Computed values

Q: What does GFN1-xTB (tight binding) give for Bi₃SbSe₆ in R3m?
A: The mean atomic volume is 26 Å³ per atom.

Q: What does r²SCAN give for ordered Sc₀.₂₅In₀.₇₅N in P-43m?
A: The mean atomic volume is 15 Å³ per atom.

Q: What does r²SCAN give for ordered Ga₀.₂₅Sc₀.₂₅In₀.₅N in Cm?
A: The mean atomic volume is 12 Å³ per atom.

Task: estimate the revTPSS result for VTa in P4/nmm.
Answer: mean atomic volume 15 Å³ per atom

Q: What does PBEsol give for Ti₂AlC MAX phase?
A: The mean atomic volume is 14 Å³ per atom.

Q: What does PBEsol give for Sr₂PbSnO₆ in P2₁/c?
A: The mean atomic volume is 14 Å³ per atom.

Q: What does PET-MAD-S 1.6 (machine-learned potential) give for ordered YSc₀.₅Al₀.₅N₂ in Pmmm?
A: The mean atomic volume is 13 Å³ per atom.

Task: estimate the optB86b-vdW result for Mo4Rh in R-3m.
Answer: mean atomic volume 15 Å³ per atom

Q: What does TPSS give for Zr₃IrRhNiAl₃ in P-6?
A: The mean atomic volume is 17 Å³ per atom.

Q: What does PBEsol give for NbIrZn in P-6m2?
A: The mean atomic volume is 15 Å³ per atom.

Q: What does PBEsol give for Ni₆Au₃Zn₂Cu in C2/m?
A: The mean atomic volume is 13 Å³ per atom.

Task: estimate the r²SCAN result for V₃W₅ in Im-3m.
Answer: mean atomic volume 15 Å³ per atom

Task: estimate the PBEsol result for Sr₂Pd₃ in Immm.
Answer: mean atomic volume 23 Å³ per atom

Task: estimate the HSE06 result for MoGeC₂ in P3m1.
Answer: mean atomic volume 12 Å³ per atom

Task: estimate the LDA result for Na₂HgBrCl₃ in Amm2.
Answer: mean atomic volume 24 Å³ per atom

Task: estimate the vdW-DF2 result for IrAsSe in P2₁3.
Answer: mean atomic volume 20 Å³ per atom

Task: estimate the r²SCAN result for Sc₂InN₃ in P-3m1.
Answer: mean atomic volume 12 Å³ per atom

Task: estimate the MACE-MPA-0 (machine-learned potential) result for B19 TiPt in Pmma.
Answer: mean atomic volume 16 Å³ per atom
In the lab, TiPt (Pm-3m) shows a volume of 16.26 Å³/atom (diffraction).

Q: What does r²SCAN give for CsLi2TaS4 in I-42m?
A: The mean atomic volume is 26 Å³ per atom.

Q: What does MACE-MPA-0 (machine-learned potential) give for PdNiAgIn₂ in P3m1 (P = 8 GPa)?
A: The mean atomic volume is 17 Å³ per atom.

Q: What does AM05 give for NiCu2In4 in R-3m (+3% biaxial strain in the (0001) plane)?
A: The mean atomic volume is 20 Å³ per atom.

Q: What does AM05 give for pyrite-type magnesium peroxide (-2% (001) biaxial strain)?
A: The mean atomic volume is 9 Å³ per atom.

Q: What does PET-OMat-S (machine-learned potential) give for Mo5RuPtAl in Pmm2?
A: The mean atomic volume is 15 Å³ per atom.

Q: What does r²SCAN give for Ba₃HfZrTiO₉ in P3m1?
A: The mean atomic volume is 14 Å³ per atom.